Simulation summary

DFT-r2SCAN gives thenardite-type cadmium orthosilicate a lattice constant a of 6.013 Å, a lattice constant b of 9.815 Å and a lattice constant c of 11.871 Å. When it is measured, a = 6.011 Å (single crystal, single-crystal X-ray diffraction, on the paper's own axes). BLYP predicts that Cd12Ge17B8O58 (P-4) has a lattice constant a of 15.331 Å and a lattice constant c of 4.820 Å. In the lab, it shows a = 14.928, c = 4.697 Å (293 K, diffraction). r²SCAN0 predicts that C15 LuRh2 (Fd-3m, #227) has a lattice constant a of 7.374 Å. In experiments on LuRh2 (Fd-3m), a = 7.412 Å (C15 Cu2Mg type). rev-vdW-DF2 gives TlAgTe2 (I-4m2, #119) a lattice constant a of 3.515 Å and a lattice constant c of 18.967 Å. Measurements on it find a = 3.92, c = 15.22 Å (diffraction). r²SCAN0 gives Sm4GaSbS9 (Aea2, #41) a lattice constant a of 13.658 Å, a lattice constant b of 14.061 Å and a lattice constant c of 14.302 Å. In the lab, it shows a = 13.64, b = 13.983, c = 14.166 Å (293 K, diffraction, on the paper's own axes). DFT-PBE gives Na2In2GeSe6 (Cc, #9) a lattice constant a of 12.838 Å, a lattice constant b of 8.413 Å, a lattice constant c of 13.115 Å and a cell angle β of 108.53 degrees. DFT-r2SCAN predicts that CsBiGeS4 (P2_1/c, #14) has a lattice constant a of 6.643 Å, a lattice constant b of 6.975 Å, a lattice constant c of 19.323 Å and a cell angle β of 111.65 degrees. DFT-r2SCAN predicts that α-sodium hexafluoroaluminate has a lattice constant a of 5.371 Å, a lattice constant b of 5.604 Å and a lattice constant c of 9.383 Å. In experiments on it, a = 5.392, b = 5.601, c = 7.756 Å (monoclinic alpha phase, powder, 5 K, P21/n setting, neutron diffraction, on the paper's own axes). BEEF-vdW predicts that AgAsSe2 (R-3m, #166) has a lattice constant a of 3.955 Å and a lattice constant c of 20.083 Å. Experimentally, it has a = 3.915, c = 20.376 Å (diffraction). PBE0 gives AlB2-type YB2 (P6/mmm) a lattice constant a of 3.288 Å and a lattice constant c of 3.846 Å. Experiment gives it a = 3.298 Å (AlB2 type). DFT-PBEsol predicts that Ba2V2Te2O11 (P2_1/m, #11) has a lattice constant a of 7.457 Å, a lattice constant b of 7.641 Å, a lattice constant c of 9.527 Å and a cell angle β of 93.65 degrees. AM05 predicts that calcium tantalum oxynitride (CaTaO2N) (Pmc2_1, #26) has a lattice constant a of 7.765 Å, a lattice constant b of 5.540 Å and a lattice constant c of 5.655 Å. DFT-r2SCAN predicts that MnP-type nickel monosilicide has a lattice constant a of 5.132 Å, a lattice constant b of 3.330 Å and a lattice constant c of 5.576 Å. Experiment gives it a = 5.175, b = 3.332, c = 5.609 Å (diffraction, on the paper's own axes). DFT (LDA) predicts that Tl3TaS4 (I-43m, #217) has a lattice constant a of 7.466 Å. In the lab, it shows a = 7.67 Å (diffraction). r²SCAN+D4 predicts that ICl (P21/c) has a lattice constant a of 12.101 Å, a lattice constant b of 4.355 Å, a lattice constant c of 11.749 Å and a cell angle β of 115.64 degrees. PBE+D3 predicts that GdFeO3 (Pnma) has a lattice constant a of 5.646 Å, a lattice constant b of 7.635 Å and a lattice constant c of 5.315 Å. Experimentally, GdFeO3 (Pnma) has a = 5.598, b = 7.671, c = 5.352 Å (295 K, powder XRD, on the paper's own axes).